Computed values

Pb₂SrBaO₆ [P4mm] by MACE-MPA-0 (machine-learned potential) → lowest optical phonon frequency at Γ (imaginary shown as negative) -74.09 cm^-1
Ga4PAs2Sb [Amm2] by GFN1-xTB (tight binding) → lowest optical phonon frequency at Γ (imaginary shown as negative) 26.26 cm^-1
β-PbF₂ by PBEsol → lowest optical phonon frequency at Γ (imaginary shown as negative) 113.6 cm^-1, mean clamped-ion dielectric constant 3.401, directionally averaged long-wavelength refractive index 1.844, extraordinary minus ordinary refractive index 0.000 [measured: electronic permittivity 2.9 (fluorite, approximate value), refractive index 1.7611 (at 632.8 nm, 293 K, prism refractometer)]
Pd₂GeAl [C222] by SevenNet-l3i5 (machine-learned potential) → lowest optical phonon frequency at Γ (imaginary shown as negative) -67.98 cm^-1
half-Heusler TiPtGe [F-43m], +1% biaxial strain in the (111) plane, other dimensions held by r2SCAN → lowest optical phonon frequency at Γ (imaginary shown as negative) 188.3 cm^-1
W2S3Te [Pmc21], -3.6% uniaxial strain along [100] by PBE+D3(BJ) → lowest optical phonon frequency at Γ (imaginary shown as negative) 28.14 cm^-1, mean clamped-ion dielectric constant 13.14, directionally averaged long-wavelength refractive index 3.625
WO₃ [Pm3̄m], -1.5% biaxial strain in the (001) plane by PET-OMat-S (machine-learned potential) → lowest optical phonon frequency at Γ (imaginary shown as negative) -130.4 cm^-1
Ga₃InSe₃S [P3m1], +4.5% uniaxial strain along [1-100], other dimensions held by PET-MAD-S 1.6+D3(BJ) (machine-learned potential) → lowest optical phonon frequency at Γ (imaginary shown as negative) 17.58 cm^-1
GePb₂ [I4̄m2] by PBE → lowest optical phonon frequency at Γ (imaginary shown as negative) 13.33 cm^-1
Pb₂HfBa₃O₉ [P4/mmm] by MACE-MPA-0 (machine-learned potential) → lowest optical phonon frequency at Γ (imaginary shown as negative) 49.46 cm^-1
Hg₂STe [P3m1], -2% uniaxial strain along [0001] by PET-OMat-S (machine-learned potential) → lowest optical phonon frequency at Γ (imaginary shown as negative) 17.45 cm^-1
Be₃Na₂S₄ [P6̄m2] by PBE (remark: doubtful) → lowest optical phonon frequency at Γ (imaginary shown as negative) 53.80 cm^-1